DFT results

Calculations on Mn3V9Si4 in Pm-3m with DFT (r2SCAN) (remark: doubtful) yield a formation energy of -0.2 eV per atom.
With SevenNet-l3i5 (machine-learned potential), we obtain for Cu3AgZn2Si2Te8 in C2, no. 5 a formation energy of -0.2 eV per atom.
Calculations on Cd4Te2SSe in Cm with DFT (PBEsol) yield a formation energy of -0.5 eV per atom.
With PET-OMAD-S+D3(BJ) (machine-learned potential), we obtain for Al2Ga6TeS5Se2 in Cm, no. 8 a formation energy of -0.6 eV per atom.
Calculations on BaCa2Zn11 in Immm, no. 71 with SG4 yield a formation energy of -0.2 eV per atom.
With OFR2, we obtain for In4P3Sb in R3m (remark: doubtful: it includes the strain energy of another functional's geometry) a formation energy of -0.2 eV per atom.
Calculations on Pt2Ni2Cu5Al in C2, no. 5 with hybrid DFT (HSE06) (remark: doubtful: it includes the strain energy of another functional's geometry) yield a formation energy of -0.2 eV per atom.
With DFT (PBEsol), we obtain for YbPd4Pt in Cmmm (remark: doubtful: two programs disagree under PBEsol) a formation energy of -0.5 eV per atom.
With AM05, we obtain for MgAl2Se4 in I-42m, no. 121 a formation energy of -0.9 eV per atom.
With DFT (r2SCAN), we obtain for Sr4SbAsBr2 in P21/m, no. 11 a formation energy of -1.8 eV per atom.
With r²SCAN+D3(BJ), we obtain for SrIrZn2 in P63/mmc (remark: doubtful: it includes the strain energy of another functional's geometry) a formation energy of -0.3 eV per atom.
With SevenNet-l3i5 (machine-learned potential), we obtain for MgAg8Sn2 in C2/m, no. 12 a formation energy of -0.1 eV per atom.
With hybrid DFT (HSE06), we obtain for Y2Sc3 in I4/mmm, no. 139 (remark: doubtful: it includes the strain energy of another functional's geometry) a formation energy of 0.1 eV per atom.
Calculations on Sr2Y2Au2Se3S3 in Pm, no. 6 with DFT (r2SCAN) yield a formation energy of -1.7 eV per atom.
Calculations on TiHfTaSe6 in Cm, no. 8 with DFT-LDA (remark: doubtful: it includes the strain energy of another functional's geometry) yield a formation energy of -1.1 eV per atom.
Calculations on BiAs3Se6 in P21/m, no. 11 with DFT-LDA (remark: doubtful: it includes the strain energy of another functional's geometry) yield a formation energy of -0.2 eV per atom.
Calculations on Cu4Sn in P4/nbm, no. 125 with hybrid DFT (HSE06) yield a formation energy of 0.1 eV per atom.
Calculations on NiZr in I4/mmm, no. 139 with DFT (PBEsol) yield a formation energy of -0.4 eV per atom. Experiment gives NiZr (Cmcm) a formation enthalpy of -97.1 kJ/mol (powder, calorimetry).
Calculations on Nb2ZrVB3 in Cm with DFT (PBEsol) yield a formation energy of -0.4 eV per atom.
Calculations on SrAgIn in P-62m with hybrid DFT (HSE06) (remark: doubtful: it includes the strain energy of another functional's geometry) yield a formation energy of -0.4 eV per atom.
With PET-OMat-S (machine-learned potential), we obtain for LaAu4 in I4/mmm a formation energy of -0.6 eV per atom.
With DFT-LDA, we obtain for Mg4Ge2SnSiN8 in C2, no. 5 (remark: doubtful: it includes the strain energy of another functional's geometry) a formation energy of -1.1 eV per atom.
With DFT (r2SCAN), we obtain for Mg2Cd3S4Te in I-4m2, no. 119 a formation energy of -1.1 eV per atom.
Calculations on FrLiMgTe2 in I-4m2 with DFT (PBEsol) yield a formation energy of -1.0 eV per atom.
Calculations on a sheet of Ni3GaTe2 in P63/mmc, no. 194 (1L) with SevenNet-0 (machine-learned potential) (remark: doubtful: it includes the strain energy of another functional's geometry) yield a formation energy of -0.3 eV per atom.
With RPA@r²SCAN, we obtain for AlSiO3 in P-31m, no. 162 a formation energy of -2.9 eV per atom.
With BEEF-vdW, we obtain for CaTiS3 in I4/mcm, no. 140 (remark: doubtful: it includes the strain energy of another functional's geometry) a formation energy of -1.6 eV per atom.
With DFT (r2SCAN), we obtain for Cd3Pb5Sn2Se4Te6 in C2 a formation energy of -0.5 eV per atom.
With hybrid DFT (HSE06), we obtain for Ti3Pd3Ge2Si in P-62m, no. 189 (remark: doubtful: it includes the strain energy of another functional's geometry) a formation energy of -0.8 eV per atom.
With PET-OMAD-S (machine-learned potential), we obtain for Mg4Sc5Rh in P4/mmm a formation energy of -0.2 eV per atom.
With SevenNet-0 (machine-learned potential), we obtain for MgZnSi2As4 in Ama2 a formation energy of -0.2 eV per atom.
With r²SCAN+D3(BJ), we obtain for HgS in Pnma (remark: doubtful) a formation energy of -0.2 eV per atom. As measured, HgS (cinnabar, P3121) has a formation enthalpy of -13.9 kcal/mol (298 K).